First-principles data

Cu$_{3}$AgIn (Cm), pressure: 5 GPa by DFT (PBEsol) -> mean atomic volume 13.8 Å3/atom
Cd2Hg2SSeTe2 (Amm2) by DFT (PBEsol) -> mean atomic volume 30.4 Å3/atom
CsSnH (Ama2) by AM05 -> mean atomic volume 34.1 Å3/atom
AgZn$_{3}$InS$_{5}$ (P1) by r2SCAN meta-GGA -> mean atomic volume 21.4 Å3/atom
Sr$_{2}$MnO$_{2}$Cl$_{2}$ (I4/mmm), +1.6% [001] uniaxial strain by DFT (PBEsol) -> mean atomic volume 17.8 Å3/atom
W$_{3}$TaRh$_{2}$ (Fmm2) by PET-MAD-S 1.6 (machine-learned potential) -> mean atomic volume 16.1 Å3/atom
BeZnSe$_{2}$ (P-4m2), +2% [001] uniaxial strain by DFT (PBEsol) -> mean atomic volume 19.6 Å3/atom
BaCu$_{3}$ (R-3m) by PET-OMat-S (machine-learned potential) -> mean atomic volume 21.8 Å3/atom
NbIrLi (P-62m) by PET-OMat-S (machine-learned potential) -> mean atomic volume 15.0 Å3/atom
BaMg$_{2}$O$_{3}$ (Immm), biaxial ε$_{∥}$ = +1.6%, (100) plane by rigid-ion Morse (force field) -> mean atomic volume 13.5 Å3/atom
Ta$_{2}$VCu (P4$_{2}$/mmc) by DFT (PBEsol) -> mean atomic volume 15.2 Å3/atom
Cr3Si-type Mo$_{3}$Sn, biaxial ε$_{∥}$ = +0.8%, (110) plane by PET-MAD-S 1.6 (machine-learned potential) -> mean atomic volume 16.7 Å3/atom
4H-carborundum, +2.4% [11-20] uniaxial strain by DFT-LDA -> mean atomic volume 10.4 Å3/atom [lab value: unstrained SiC (24-layer polytype, R3m): volume = 10.37 Å³/atom (diffraction)]
SrGe$_{3}$Si (I4mm) by HISS -> mean atomic volume 21.2 Å3/atom
Mo2N (R-3m), at 8 GPa by DFT (PBEsol) -> mean atomic volume 11.5 Å3/atom [lab value: Mo2N (I41/amd) at ambient pressure: volume = 11.76 Å³/atom (diffraction)]
VSn$_{3}$ (I4/mmm) by SevenNet-0 (machine-learned potential) -> mean atomic volume 23.6 Å3/atom
Co2NiAl (P4/mmm), -1% uniaxial strain along [110] by HSE06 hybrid DFT -> mean atomic volume 11.6 Å3/atom
Zr$_{2}$GeN (P6$_{3}$/mmc) by TM -> mean atomic volume 15.7 Å3/atom
Ba$_{2}$Lu$_{2}$O$_{5}$ (P4/mmm) by DFT (PBEsol) -> mean atomic volume 16.8 Å3/atom
chalcopyrite Ga$_{2}$AsSb by r2SCAN meta-GGA -> mean atomic volume 25.6 Å3/atom
germanium ditelluride (P-3m1) by DFT (PBEsol) -> mean atomic volume 26.7 Å3/atom
KRbGeAs$_{2}$ (Ima2) by PET-MAD-S 1.6 (machine-learned potential) -> mean atomic volume 32.5 Å3/atom
YAgSSe (Cmm2) by r2SCAN+D3(BJ)-ATM -> mean atomic volume 22.9 Å3/atom
Cd$_{6}$SnO$_{8}$ (Fm-3m) by PET-OMAD-S (machine-learned potential) -> mean atomic volume 13.7 Å3/atom